DFT results

In the lab, bulk YPd2Sn (Fm-3m) shows a band gap of 0 eV (a metal, no gap). Within DFT-r2SCAN, a (10-10) slab of YPd2Sn (P6_3/mmc, no. 194) (7.8 Å thick) is found to have a calculated band gap Eg of 0.00 eV.
Pd7Cu2 (C2/m, no. 12) was studied in optPBE-vdW, where its DOS near EF (about ±0.4 eV) equals 1.359 states/eV per atom.
Within N12, the (11-20) surface of Sc2CS (P63/mmc) (5.1 Å film) is found to have a valence band maximum below the vacuum level of 3.69 eV.
DyRh2Si2 (I4/mmm, no. 139) was studied in DFT-PBEsol, where its volume equals 16.0 Å3/atom.
A neutral In vacancy in Zr5In3 (P6_3/mcm, no. 193) (32-site supercell, μ_In at the In-rich limit) was studied in MS0 (remark: doubtful: it includes the strain energy of another functional's geometry), where its formation energy E_f equals 3.04 eV.
Substitutional C on the As site (site 1 of 4) in Ga7AlAs8 (Cmm2, no. 35) (on 1 of 16 sublattice sites) was studied in DFT (LDA) (remark: doubtful: it includes the strain energy of another functional's geometry), where its substitutional energy equals 2.49 eV.
Substitutional Al on the Zn site (11-fold site) in Ir2AuZn4 (Cmmm, no. 65) (on 1 of 16 sublattice sites) was studied in DFT-r2SCAN, where its DOS near EF (about ±0.4 eV) equals 0.255 states/eV per atom.
Substitutional Ge on the Mn site (4-fold site) in LaMn7O12 (Im-3, no. 204) (on 1 of 14 sublattice sites) was studied in PBEsol+DMFT, where its highest long-lived on-site d-electron moment in the paramagnetic (PM) phase equals 3.978 μ_B and its max. instantaneous d moment equals 4.093 μ_B.
SrCaMg8Ge6 (I4/mmm) was studied in rev-vdW-DF2 (remark: doubtful: it includes the strain energy of another functional's geometry), where its formation enthalpy equals -0.32 eV/atom.
Within DFT-PBEsol, A15 tantalum metal is found to have a DOS near EF (about ±0.4 eV) of 1.080 states/eV per atom.
Within DFT-r2SCAN, Bi substituting for Zr in Co2ZrSi2 (I4/mmm) (1 in 5) is found to have a DOS near EF (about ±0.4 eV) of 0.532 states/eV per atom.
A (10-10) film of Ca3IrAl3Si2 (about 12 Å thick (on the ordered crystal's own axes), with Sr for the outermost Ca) was studied in HSEsol+SOC, where its electron work function equals 2.48 eV.
A neutral P antisite on the In site in InGa2P2Sb (Cm, no. 8) (supercell size: 36 atoms) was studied in EV93, where its calculated maximum gap around the Fermi energy equals 0.312 eV and its calculated energy gap between occupied and unoccupied states equals 0.312 eV.
A neutral Ti vacancy in Ti2WCo (P4/mmm, no. 123) (supercell size: 32 atoms) was studied in DFT-r2SCAN (remark: doubtful: the result may have an error that comes from the set-up or the analysis), where its average outward displacement of the defect's nearest neighbors equals -0.024 Å.
SrNbO3 (Pnma) was studied in r²SCAN+D3(BJ)-ATM, where its DOS near EF (about ±0.4 eV) equals 0.274 states/eV per atom.
Sc2ZrTaNi8Ga4 (Imm2, no. 44) was studied in DFT-r2SCAN, where its calculated band gap Eg equals 0.00 eV.
A (110) film of Ir4Zn5 (t_film ≈ 11 Å, surface ∥ parent {100}_cubic, outermost Zn → Cd) was studied in DFT-HSE06, where its DOS near EF (about ±0.2 eV) equals 0.579 states/eV per atom.
Within DFT-HSE06, Sc3HfAl8 (R3m, no. 160) is found to have a DOS near EF (about ±0.4 eV) of 0.372 states/eV per atom.
Within PET-OMat-S (machine-learned potential), a (1 0 0) slab of NaAgIn2Te4 (I-42m, no. 121) (12.8 Å thick) is found to have a surface energy of 0.41 J/m^2.
Substitutional S on the Se site in Y6Te3Se2 (C2/m, no. 12) (on 1 of 6 sublattice sites) was studied in DFT-HSE06, where its DOS near EF (about ±0.4 eV) equals 0.470 states/eV per atom.
Bi substituting for S (site 3 of 4) in Hf3PtS8 (C2/m) (1 in 24) was studied in DFT-r2SCAN, where its total magnetic moment per cell equals 1 μ_B and its maximum spin magnetic moment on a single atom equals 0.294 μ_B.
A neutral C interstitial defect in Ba8IrO2 (P-1, no. 2) (supercell size: 33 atoms) was studied in DFT-HSE06, where its DOS near EF (about ±0.4 eV) equals 0.715 states/eV per atom.
A neutral Os vacancy in OsSi (Pm-3m) (32-atom cell, Si-rich) was studied in vdW-DF3-opt2, where its formation energy E_f equals 1.13 eV.
In the lab, undoped SrSnO3 (Pnma) shows a band gap of 4.0 eV (approximate value). Within DFT-PBEsol, Bi substituting for Sn in orthorhombic SrSnO3 (Pnma) (1 in 8) is found to have a calculated maximum gap around the Fermi energy of 1.418 eV and a calculated energy gap between occupied and unoccupied states of 0.000 eV.